Task: estimate the RS-DDH result for 3R-MoS2 (R3m) (+3.6% shear strain between [1-100] and [0001]).
Answer: calculated smallest direct gap 2.208 eV

Q: What does r2SCAN give for PtNiCu2 (Pmm2)?
A: The magnetic moment is 0.21 μB per atom.

Task: estimate the PBEsol result for MnGa (P213).
Answer: volume 13.0 Å³ per atom

Task: estimate the LAK result for TaNi6Ga (P4/mmm).
Answer: density of states within about 0.2 eV of the Fermi level 0.262 states/eV per atom

Task: estimate the HSE06 result for CuSnBi (P63mc) (under 1 GPa) (remark: doubtful: it relaxed to a cell whose proportions differ from the given one's by over 8%).
Answer: volume 24.3 Å³ per atom

Q: What does PET-OMat-S (machine-learned potential) give for BeHg3S2Te2 (R3m) (lattice parameters set to BeCd3S2Te2 values)?
A: The lowest optical phonon at the zone centre (negative if imaginary) is 12.11 cm⁻¹.

Q: What does PBEsol give for KC2S2 (I4/mmm)?
A: The volume is 24.1 Å³ per atom.

Q: What does HSE06 give for CrVO4-type gallium phosphate (lattice parameters set to AlPO4 values)?
A: The calculated band gap is 5.72 eV.
As measured, unstrained GaPO4 (P3121) has a band gap of 7.1 eV.

Q: What does r2SCAN give for SrLuCo4Ge4 (Cmmm)?
A: The density of states within about 0.4 eV of the Fermi level is 0.564 states/eV per atom, the highest zone-centre vibration of the computed cell is 300.2 cm⁻¹ and the energy of mixing from LuCo2Ge2 and SrCo2Ge2 in the I4/mmm structure is 33.92 meV/atom.

Q: What does r²SCAN+D3(BJ) give for BiSbAlS4Br (Cm)?
A: The lowest optical phonon at the zone centre (negative if imaginary) is 50.91 cm⁻¹.

Task: estimate the rVV10 result for ordered Mo0.5W0.5S3 (P4cc).
Answer: hole mass (harmonic mean over directions) 1.205 m_e, shear modulus (Hill average) 16.37 GPa, Young's modulus (Hill average) 42.67 GPa, highest zone-centre vibration of the computed cell 533.4 cm⁻¹ and Poisson's ratio (Hill average) 0.303

Q: What does r²SCAN+SOC give for Pt3Zn2Sb (P-3m1)?
A: The volume is 16.4 Å³ per atom.